Q: What does r2SCAN meta-GGA give for monoclinic SrGa4O7 in C2/c?
A: The volume per atom is 14 Å^3/atom.
When it is measured, the volume is 14.11 Å³/atom (diffraction).

Task: estimate the r2SCAN+rVV10 result for CsCl-type TlI in Pm-3m.
Answer: crystallographic density Dx 7.50 g cm⁻³, formation energy with respect to competing phases 9 meV/atom and cohesive energy per atom 2.62 eV atom⁻¹
In experiments on TlI (Pm-3m), the density is 7.45 g/cm³ (red cubic) and the cohesive energy is 98.9 kcal/mol (CsCl type).

Q: What does DFT (PBE) give for rhombohedral Cs2Rh3Pb5 in R-3m?
A: The crystallographic density Dx is 6.67 g cm⁻³, the formation energy with respect to competing phases is 23 meV/atom, the cohesive energy per atom is 3.45 eV atom⁻¹ and the Fermi-level density of states is 0.81 per eV per atom.

Q: What does r2SCAN meta-GGA give for tetragonal Ca2MgGa2 in P4/mbm?
A: The crystallographic density Dx is 3.20 g cm⁻³, the formation energy with respect to competing phases is 52 meV/atom, the cohesive energy per atom is 2.71 eV atom⁻¹ and the Fermi-level density of states is 0.62 per eV per atom.

Q: What does HSE06 hybrid DFT give for orthorhombic ScGaN2 in Pmc21?
A: The calculated E_gap is 3.7 eV.

Task: estimate the r2SCAN, with self-interaction removed result for orthorhombic Nd3BiO4Cl4 in Pmm2.
Answer: EST(h⁺) 0.33 eV

Task: estimate the Tsu-Esaki tunnelling with the PBEsol/HSE06 barrier and PBEsol band mass result for HfN/HfO2/SiO2 (t_HfO2 = 2.1 nm, t_SiO2 = 0.5 nm, O plane with 3 C).
Answer: log₁₀ of the gate current density Jg -3.81 A/cm²

Q: What does r2SCAN+rVV10 give for a (130) slab of orthorhombic YAu in Cmcm?
A: The vacuum work function is 3.4 eV.

Q: What does r2SCAN+rVV10 give for Cu3PaS4 in P-43m?
A: The magnetization M is 0.0 Bohr magnetons per atom.

Q: What does rev-vdW-DF2 give for monoclinic K2CuRhCl6 in C2/m?
A: The volume per atom is 24 Å^3/atom.

Q: What does r2SCAN meta-GGA give for a (0001) slab of hexagonal CsYAu4 in P6/mmm?
A: The surface energy is 0.3 J m⁻².

Task: estimate the r2SCAN meta-GGA result for PbSO3 in P21/m.
Answer: hole polaron level above the VBM 2.19 eV and EST(h⁺) 0.73 eV